First-principles data

Compound; Space group; Case; Theory; Remark; Bulk modulus [GPa]; experiment
InP (indium monophosphide); -; -; AFQMC; -; 77; bulk modulus 71 GPa (from measured elastic constants)
AgCuBaO₂; C2/c; -; GGA-PBEsol; -; 71; -
Ag₂HOCl; P4mm; -; rVV10; -; 42; -
ZnPdCa; Imma; -; PET-OMat-S (machine-learned potential); -; 69; -
PdCuZr₄As₆; I-42m; -; GGA-PBEsol; -; 128; -
PbMnSeTe; P4mm; -; r2SCAN+rVV10; not the ground state; 45; -
Zn₃Mg₃S₂Te₃Se; Cm; -; PET-MAD-S 1.6 (machine-learned potential); -; 49; -
In₃Au₂Sb; R3m; -; PET-OMAD-S (machine-learned potential); -; 71; -
SnAlLi; F-43m; at the lattice parameters of LiAlGe; AM05; -; 104; -
Au4S4I3Br; P1; -; PET-MAD-S 1.6+D3(BJ) (machine-learned potential); -; 23; -
Cu₃Ti₂Hf; P-3m1; -; GGA-PBEsol; -; 140; -
ordered In₀.₄Ga₀.₂Al₀.₄Sb; I-4m2; -; GGA-PBEsol; -; 49; -
Al₄Pt; R-3m; -; SevenNet-l3i5 (machine-learned potential); -; 98; -
CeAgO; P4/nmm; -; MACE-MPA-0 (machine-learned potential); -; 63; -
GaZnHfSc; P4mm; -; PET-OMat-S (machine-learned potential); -; 92; -
SnAl₂Pd₉; P-3m1; -; HSE; -; 169; -